As measured, Re2U (P63/mmc) has a volume of 18.24 Å³/atom (diffraction). Calculations on Re2U [Fd-3m] with r²SCAN (remark: doubtful) yield a volume of 18 A^3/atom. Calculations on SrGeOSe2 [P2_12_12_1] with r²SCAN yield a volume of 25 A^3/atom. Calculations on TaWMo2Co12 [P-6m2] (-2% biaxial strain in the (0001) plane) with PBEsol+DMFT yield a maximum PM-phase persistent d-shell moment of 0.239 μB, a highest instantaneous on-site magnetic moment of the d electrons of 1.764 μB and an effective mass enhancement of 1.528. As measured, unstrained AgAlO2 (P63/mmc) has a volume of 11.09 Å³/atom (diffraction). Calculations on delafossite silver aluminate [R-3m] (-2.4% [1-100] uniaxial strain) with MACE-MPA-0 (machine-learned potential) yield a volume of 11 A^3/atom. Calculations on Lu2FeGaC [P4/mmm] with HSE (remark: without LO-TO splitting) yield an ω_max(Γ) of 749 cm^-1. Calculations on CdZnK6H10 [I-42m] (+1% biaxial strain parallel to (001)) with HSE06@PBE yield a calculated energy band gap of 4.7 eV. With PBEsol+DMFT, we obtain for Cu2Co2In3Sn [Pmm2] a maximum PM-phase persistent d-shell moment of 0.716 μB, a highest instantaneous on-site magnetic moment of the d electrons of 1.535 μB and an effective mass enhancement of 2.095. Calculations on HgGeS [Pmn2_1] with GGA-PBEsol yield a ρ of 7.350 g cm⁻³, an average nearest-neighbour interatomic distance of 2.650 Å, a length of lattice vector a of 3.523 Å, a lattice parameter c of 5.364 Å and a mean bond length between the S site and its 3 nearest neighbours of 2.450 Å. Experiment gives SnCo2V (Fm-3m) a saturation moment per atom of 0.302 μB (L2_1 Heusler). With GGA-PBEsol, we obtain for SnCo2V [Fm-3m] a magnetic moment of 0.7 Bohr magnetons per atom. With r²SCAN, we obtain for a 2D form of antimony trisulfide (Sb2S3) (+1.6% uniaxial strain along the shortest lattice vector) a length of lattice vector a of 3.867 Å, a lattice parameter b of 11.25 Å, an average nearest-neighbour interatomic distance of 2.492 Å, a z_max − z_min of the atomic positions of 4.768 Å, a distance from sulfur to the closest atom in its first coordination shell of 2.423 Å and a maximum first-shell S–neighbour separation r_max of 2.663 Å. Calculations on RuY [R-3m] with GGA-PBEsol yield a near-Fermi-level density of states (DOS, window half-width ≈ 0.2 eV) of 0.717 states/eV per atom, an average Fermi velocity of 5.670 10⁵ m/s, a VRH shear modulus G of 30.55 GPa, a VRH-averaged elastic modulus E of 83.75 GPa, a relative energy E_rel vs. the CsCl-type polymorph of 340.9 meV/atom and a Poisson's ratio (Voigt–Reuss–Hill average) of 0.371. With GGA-PBEsol, we obtain for Cs2La2TeSe3 [P3m1] (+3% biaxial strain in the (11-20) plane) a m_h* (harmonic average over directions) of 0.674 mₑ, a strain energy E_s of 11.64 meV/atom and an average in-plane stress (tensile positive) of 1.694 GPa. With r²SCAN, we obtain for ordered W0.5Mo0.5O3 [P4/mmm] (5 GPa) a length of lattice vector a of 3.776 Å, a lattice parameter c of 7.552 Å, a ρ of 5.795 g cm⁻³, an average nearest-neighbour interatomic distance of 1.886 Å, a distance from tungsten to the closest atom in its first coordination shell of 1.888 Å and a maximum first-shell W–neighbour separation r_max of 1.893 Å. With HLE16, we obtain for NiSeBr [C2/m] (remark: doubtful: the gap is so narrow that the bands may be inverted) an electron band mass of 0.81 mₑ. As measured, GaP0.5As0.5 (alloy, F-43m) has a band gap of 2.0 eV (300 K). With GW (G₀W₀@PBE), we obtain for ordered GaP0.5As0.5 [P-4m2] a calculated energy band gap of 1.8 eV. Measurements on CoTi (Pm-3m) find a formation enthalpy of -82.6 kJ/mol, or -0.428 eV/atom (298 K, direct synthesis calorimetry). With GGA-PBEsol, we obtain for CoTi [Pnma] a formation energy of -0.4 eV atom⁻¹. Calculations on Al4CuNi2 [C2/m] with PET-OMat-S (machine-learned potential) yield a volume of 14 A^3/atom. With SevenNet-0 (machine-learned potential), we obtain for AlPdLa [P-6m2] (remark: doubtful: it relaxed to a cell whose proportions differ from the given one's by over 8%) a volume of 23 A^3/atom. Calculations on Mo3HfSe2Te6 [P3m1] with r2SCAN+rVV10 yield a length of lattice vector a of 3.570 Å, a lattice parameter c of 27.79 Å, a ρ of 7.526 g cm⁻³, an average nearest-neighbour interatomic distance of 2.699 Å, a distance from tellurium to the closest atom in its first coordination shell of 2.726 Å and a maximum first-shell Te–neighbour separation r_max of 2.869 Å. Calculations on Mn4TiTaB2 [Amm2] (+2.4% uniaxial deformation along [100], cell otherwise fixed) with GGA-PBEsol yield an average nearest-neighbour interatomic distance of 2.171 Å, a distance from boron to the closest atom in its first coordination shell of 2.100 Å and a maximum first-shell B–neighbour separation r_max of 2.507 Å. Calculations on Ba6Re2N6O [R-3] (-1.6% biaxial strain in the (0001) plane) with GGA-PBEsol yield a spin polarization around the Fermi energy of 1.24 %, a maximum atom-resolved spin moment of 0.030 μB, a strain energy E_s of 5.374 meV/atom and an average in-plane stress (tensile positive) of -2.646 GPa. With HSE, we obtain for U2KSe6 [Immm] a calculated energy band gap of 0.0 eV. Calculations on C9H5F3MoO3 [P1] (4 GPa) with rVV10 (remark: doubtful) yield an electron band mass of 8.44 mₑ. Calculations on Sn3TiS4Se4 [Pm] with r2SCAN+rVV10 yield a volume of 24 A^3/atom. When Nb (bcc, Im-3m) is measured, the density is 8.6 g/cm³ (293 K). Calculations on Nb [Cccm] with r²SCAN yield a length of lattice vector a of 2.953 Å, a lattice parameter b of 5.168 Å, a lattice parameter c of 14.55 Å, a ρ of 8.338 g cm⁻³ and an average nearest-neighbour interatomic distance of 2.828 Å. Calculations on C10H10Au2Cl2N2Se2 [P-1] with r2SCAN+rVV10 yield a formation energy of 0.0 eV atom⁻¹. With SCAN, we obtain for LuGaO3 [R3m] a volume of 13 A^3/atom. In the lab, SnO2 (P42/mnm) shows a volume of 11.91 Å³/atom (diffraction). With GAM, we obtain for SnO2 [I-42d] a volume of 23 A^3/atom. Calculations on Pb2Se3 [C2/c] with sX-LDA yield a calculated minimum direct energy gap of 0.736 eV. Calculations on GaIn5As2Sb4 [Pm] (+1% [010] uniaxial strain) with r²SCAN yield a near-Fermi-level density of states (DOS, window half-width ≈ 0.4 eV) of 0.460 states/eV per atom, a strain energy E_s of 0.475 meV/atom and a uniaxial normal stress (compression negative) of 0.535 GPa. Calculations on D03 triiron aluminide (-1.2% [111] uniaxial strain) with MEAM (force field) yield a strain energy E_s of 1.440 meV/atom and a uniaxial normal stress (compression negative) of -3.267 GPa. With r²SCAN, we obtain for InPt2Ti2Sb [I-42d] (+1.2% biaxial strain parallel to (001)) a volume of 20 A^3/atom.